## carbon dioxide (CO$_{2}$) (space group C2/c)
r2SCAN+D3(BJ) results
b-axis length: 6.120 Å
ρ: 1.599 g/cm^3
mean NN distance: 1.160 Å
angle between the a and c axes of the conventional cell: 103.1 degrees
shortest C–neighbor distance in the first coordination shell: 1.160 Å
maximum distance from C to its first-shell neighbors: 1.160 Å
measured: CO2 (solid, Pa-3): density 1.627 g/cm³ (143 K)

## sulfur (S) (space group P2$_{1}$/c), at 4 GPa
r2SCAN+D3(BJ) results
remark: doubtful
b-axis length: 7.388 Å
measured: S (P21/c): a = 9.68, b = 7.641, c = 9.409 Å (163 K, X-ray structure analysis, on the paper's own axes)

## C6H8O2 (space group C2/c)
r2SCAN+D3(BJ) results
remark: doubtful: two programs disagree under rVV10
b-axis length: 3.807 Å
length of lattice vector c: 15.38 Å
measured: a = 20.01, b = 4.02, c = 15.82 Å (X-ray rotation and precession photographs, on the paper's own axes)

## C$_{8}$O$_{4}$Te$_{2}$ (space group Pnnm), +1% biaxial strain in the (001) plane
HSE06+D3 results
remark: doubtful: two programs disagree under rVV10
b-axis length: 8.953 Å

## O2 S1 Se1 Te2 (space group Pm), +2% biaxial strain in the (001) plane
HSE06+D3 results
b-axis length: 3.664 Å
length of lattice vector c: 7.601 Å
ρ: 5.315 g/cm^3
mean NN distance: 2.121 Å
shortest S–neighbor distance in the first coordination shell: 2.501 Å
maximum distance from S to its first-shell neighbors: 2.501 Å

## C$_{10}$H$_{8}$BrP$_{3}$O$_{2}$ (space group P2$_{1}$/m)
r2SCAN+D3(BJ) results
remark: doubtful
b-axis length: 7.144 Å

## C6H4ClNO (space group P21), at 1.5 GPa
r2SCAN+D3(BJ) results
remark: doubtful
b-axis length: 3.680 Å

## C$_{6}$H$_{16}$Cu$_{2}$N$_{2}$O$_{12}$ (space group P$\bar{1}$), at 1.5 GPa
r2SCAN+D3(BJ) results
b-axis length: 7.145 Å
ρ: 2.288 g/cm^3
mean NN distance: 1.137 Å
shortest O–neighbor distance in the first coordination shell: 0.975 Å
maximum distance from O to its first-shell neighbors: 1.280 Å

## C$_{6}$H$_{22}$F$_{4}$N$_{2}$Sn (space group P$\bar{1}$)
r2SCAN+D3(BJ) results
remark: doubtful
b-axis length: 6.290 Å

## C$_{2}$H$_{2}$N$_{2}$S (space group Pnma), at 4 GPa
r2SCAN+D3(BJ) results
b-axis length: 5.666 Å
length of lattice vector c: 5.716 Å
ρ: 1.832 g/cm^3
mean NN distance: 1.189 Å
shortest H–neighbor distance in the first coordination shell: 1.014 Å
maximum distance from H to its first-shell neighbors: 1.019 Å

## MgHg5S6 (space group C222)
PBEsol results
remark: doubtful
b-axis length: 17.53 Å

## F$_{2}$PtS$_{2}$ (space group C2/m)
r2SCAN+rVV10 results
b-axis length: 3.135 Å
ρ: 5.284 g/cm^3
mean NN distance: 1.966 Å
angle between the a and c axes of the conventional cell: 108.2 degrees
shortest Pt–neighbor distance in the first coordination shell: 2.023 Å
maximum distance from Pt to its first-shell neighbors: 2.023 Å

## AuCu$_{4}$Rh (space group Pmmm)
PBEsol results
remark: doubtful
b-axis length: 3.450 Å

## CH$_{4}$N$_{2}$Te (space group P2$_{1}$2$_{1}$2), at 0.5 GPa
r2SCAN+D3(BJ) results
b-axis length: 8.008 Å
length of lattice vector c: 6.072 Å
ρ: 2.695 g/cm^3
mean NN distance: 1.188 Å

## pentacene (C$_{22}$H$_{14}$) (space group P$\bar{1}$), at 2 GPa
HSE06+D3 results
b-axis length: 7.309 Å
length of lattice vector c: 14.01 Å
ρ: 1.542 g/cm^3
mean NN distance: 1.149 Å
shortest C–neighbor distance in the first coordination shell: 1.080 Å
maximum distance from C to its first-shell neighbors: 1.443 Å
measured: C22H14 (P-1): a = 7.597, b = 8.999, c = 11.034 Å (single crystal, 200 K, single-crystal X-ray diffraction, on the paper's own axes)

## C$_{18}$H$_{10}$Cl$_{2}$N$_{2}$O$_{4}$ (space group P2$_{1}$/c)
r2SCAN+D3(BJ) results
remark: doubtful: two programs disagree under rVV10
b-axis length: 3.742 Å

## C4H20B4Cl2N2O6 (space group P-1)
HSE06+D3 results
b-axis length: 8.553 Å
ρ: 1.419 g/cm^3
mean NN distance: 1.152 Å
maximum distance from Cl to its first-shell neighbors: 2.176 Å

## C$_{8}$H$_{10}$P$_{2}$ (space group P2$_{1}$/c)
r2SCAN+D3(BJ) results
remark: doubtful: two programs disagree under rVV10
b-axis length: 7.731 Å
length of lattice vector c: 9.614 Å

## AuLaSe$_{2}$ (space group Pc)
r2SCAN results
remark: doubtful: two programs disagree under PBEsol
b-axis length: 9.376 Å

## C$_{10}$H$_{4}$Cl$_{4}$N$_{2}$O$_{2}$ (space group C2/c)
r2SCAN+D3(BJ) results
remark: doubtful: two programs disagree under rVV10
b-axis length: 4.255 Å

## 1T''-niobium ditelluride, -0.5% biaxial strain in the (100) plane
r2SCAN results
b-axis length: 3.675 Å
length of lattice vector c: 9.558 Å
ρ: 7.021 g/cm^3
mean NN distance: 2.749 Å
shortest Te–neighbor distance in the first coordination shell: 2.675 Å
maximum distance from Te to its first-shell neighbors: 2.931 Å
measured: NbTe2 (C2/m): a = 19.39, b = 3.64, c = 9.38 Å (powder, X-ray diffraction, on the paper's own axes); unstrained NbTe2 (C2/m): density 7.6 g/cm³

## C$_{3}$H$_{6}$S (space group P2$_{1}$/c)
rVV10 results
remark: doubtful
b-axis length: 4.160 Å

## SbNS2F6 (space group C2/m), at 2 GPa
HSE06+D3 results
remark: doubtful: two programs disagree under rev-vdW-DF2
b-axis length: 6.374 Å
shortest N–neighbor distance in the first coordination shell: 1.471 Å
maximum distance from N to its first-shell neighbors: 1.471 Å
measured: SbNS2F6 (C2/m): a = 9.74, b = 6.644, c = 5.334 Å (single crystal, 183.2 K, single-crystal X-ray diffraction, on the paper's own axes)

## C$_{17}$H$_{22}$B$_{10}$ (space group P$\bar{1}$)
rVV10 results
b-axis length: 11.65 Å
ρ: 1.258 g/cm^3
mean NN distance: 1.171 Å
shortest H–neighbor distance in the first coordination shell: 1.087 Å
maximum distance from H to its first-shell neighbors: 1.191 Å
measured: a = 6.971, b = 11.76, c = 12.98 Å (single crystal, 293 K, single-crystal X-ray diffraction, on the paper's own axes)

## C4H5F3O3 (space group P-1)
HSE06+D3 results
remark: doubtful: two programs disagree under rVV10
b-axis length: 5.961 Å
length of lattice vector c: 9.476 Å
measured: a = 5.863, b = 5.987, c = 9.609 Å (single crystal, 100 K, single-crystal X-ray diffraction, on the paper's own axes)

## CoFeSi (space group Pnma), -1.2% biaxial strain in the (010) plane
PBEsol results
remark: doubtful: the cells may be in different spin or electronic states, so their differences needn't come from the stated change
b-axis length: 3.705 Å
lattice strain perpendicular to the (010) planes: -0.343 %
measured: CoFeSi (Pnma): a = 4.942, b = 3.776, c = 7.172 Å (powder, Guinier X-ray diffraction, on the paper's own axes)

## ordered Sn$_{0.25}$Si$_{0.75}$O$_{2}$ (space group C2), +4.5% biaxial strain in the (001) plane
PBEsol results
remark: doubtful
b-axis length: 7.504 Å
length of lattice vector c: 7.206 Å
lattice strain perpendicular to the (001) planes: -0.447 %

## C$_{8}$H$_{6}$O$_{4}$ (space group P$\bar{1}$)
r2SCAN+D3(BJ) results
b-axis length: 7.063 Å
length of lattice vector c: 7.993 Å
ρ: 1.660 g/cm^3
mean NN distance: 1.171 Å
shortest C–neighbor distance in the first coordination shell: 1.078 Å
maximum distance from C to its first-shell neighbors: 1.462 Å

## RbNa3Ga4H4 (space group Pm)
r2SCAN results
b-axis length: 4.520 Å
angle between the a and c axes of the conventional cell: 109.4 degrees
d$_{avg}$ (Na site to first-shell neighbours): 2.896 Å

## CH$_{3}$SiNO (space group Pnma)
r2SCAN+D3(BJ) results
remark: doubtful
b-axis length: 6.270 Å
length of lattice vector c: 6.932 Å
measured: a = 7.96, b = 6.52, c = 7.1 Å (single crystal, 138 K, single-crystal X-ray diffraction, on the paper's own axes)

## C$_{26}$H$_{12}$F$_{2}$N$_{2}$O$_{4}$ (space group P2$_{1}$/c)
HSE06+D3 results
b-axis length: 8.530 Å
ρ: 1.584 g/cm^3
mean NN distance: 1.195 Å
angle between the a and c axes of the conventional cell: 99.28 degrees
shortest H–neighbor distance in the first coordination shell: 1.081 Å
maximum distance from H to its first-shell neighbors: 1.083 Å
measured: a = 16.538, b = 8.393, c = 7.205 Å (single crystal, 295 K, single-crystal X-ray diffraction, on the paper's own axes)

## AmI2 (space group P21/c)
PBEsol results
b-axis length: 8.058 Å
length of lattice vector c: 7.687 Å
ρ: 7.427 g/cm^3
mean NN distance: 3.197 Å
angle between the a and c axes of the conventional cell: 97.52 degrees
measured: a = 7.677, b = 8.311, c = 7.925 Å (diffraction, on the paper's own axes), density 6.6 g/cm³ (EuI2 type)